Computed values

Formula & Symmetry & experimental value & Functional & Bulk modulus B0 [GPa] \\
\hline
yttrium calcium cadmium selenide (Y4CaCdSe8) & F-43m & - & GGA-PBEsol & 54 \\
GaP3O9 & Cc & - & MACE-MPA-0+D3(BJ) (machine-learned potential) & 64 \\
AlGaAsSb & R3m & - & GGA-PBE & 52 \\
barium calcium lead oxide (Ba2CaPbO) & P4/mmm & - & revPBE+D3(BJ) & 39 \\
Be2YNbSi2 & P-3m1 & - & GGA-PBE & 125 \\
HgCdSeTe & R3m & - & GGA-PBEsol & 45 \\
Hf8BN3O4 & R-3m & - & MACE-MPA-0 (machine-learned potential) & 214 \\
B2 LiMg & Pm-3m & - & PET-OMAD-S (machine-learned potential) & 25 \\
TiSiC2 & R3m & - & GGA-PBE & 180 \\
CoNiAl2 & I4/mmm & - & GGA-PBE & 162 \\
FeCoNi & P3m1 & FeCoNi (alloy, Fm-3m): bulk modulus = 177 GPa (from single-crystal sound velocities) & EAM (force field) & 152 \\
SnGeSi2O8 & Imm2 & - & GGA-PBEsol & 236 \\
GeSSe & P3m1 & - & LDA & 42 \\
SnIrO4 & I41md & - & GGA-PBEsol & 235 \\
CoNi2Cu intermetallic & Pmm2 & - & SevenNet-0 (machine-learned potential) & 191 \\
Fe3CoPt5Ni3 & P2/m & - & EAM (force field) & 201 \\
hafnium zirconium nitride (Hf3ZrN4) & Pm-3m & - & GGA-PBEsol & 282 \\
barium tin oxide (BaSnO2) & P2_1/c & - & SevenNet-l3i5 (machine-learned potential) & 43 \\
LaSiGeNbO8 & I-4m2 & - & GGA-PBEsol & 171 \\
scandium aluminum indium nitride (Sc6AlInN8) & P2/m & - & PET-OMat-S (machine-learned potential) & 193 \\
InAlB6N8 & Cm & - & PET-OMat-S (machine-learned potential) & 196 \\
TaTiAl8 & P2/m & - & GGA-PBE & 98 \\
Na3As2PH18 & P-3m1 & - & PET-OMat-S (machine-learned potential) & 19 \\
La2SrS2Se2 & Cc & - & SevenNet-0 (machine-learned potential) & 55 \\